Computed values

crystal; symmetry; case; lab value; method; remark; result
BeO₄Zn₃; No. 121; vacant O site; -; r2SCAN, against HSE06's band edges; -; "EC − ED of the O vacancy 1.60 eV; trap depth of the deepest defect level, relative to the nearest band edge 1.60 eV"
Cu₃Ga₂IrO₆; No. 193; (101̄0) facet; -; r2SCAN; -; adsorption energy of CO at a cation site -0.48 eV
Be13C5N2; Pnnm; -; -; r2SCAN; -; "density ρ 2.52 g cm⁻³; ΔE vs. competing phases 34 meV per atom; E_coh 5.34 eV atom⁻¹"
BeFe₂Ir₄Mg; No. 141; (103) facet; -; r2SCAN; -; E_surf 2.50 J/m2
I₃InV; No. 63; -; -; r2SCAN+rVV10; the magnetic order is undecided; "maximum local magnetic moment 2.67 μB; saturation magnetic polarisation Js 0.21 T; energy of the lowest non-ferromagnetic order relative to the ferromagnetic state 0.0 meV per magnetic atom"
AgP₂Se₆V; No. 1; -; AgP2Se6V (C2): volume = 23.35 Å³/atom (diffraction); r2SCAN+rVV10; -; volume 23.5 A^3/atom
NaCl-type ORa; -; -; -; r2SCAN; -; heat of formation -2.53 eV atom⁻¹
LaBO3; Pnma; (102) surface; -; r2SCAN; -; E_surf 0.84 J/m2
ZnGeO3; C2/m; -; -; PBEsol; -; volume 11.1 A^3/atom
Y7CdGa16; Amm2; (111) surface; -; r2SCAN; -; E_surf 1.01 J/m2
Ge₂Pt; No. 225; -; Ge2Pt (Pnnm): volume = 17.39 Å³/atom (diffraction); r2SCAN; -; volume 18.2 A^3/atom
AlO₆SbSr₂; No. 225; -; -; r2SCAN; -; "shear modulus 118 GPa; elastic modulus 290 GPa"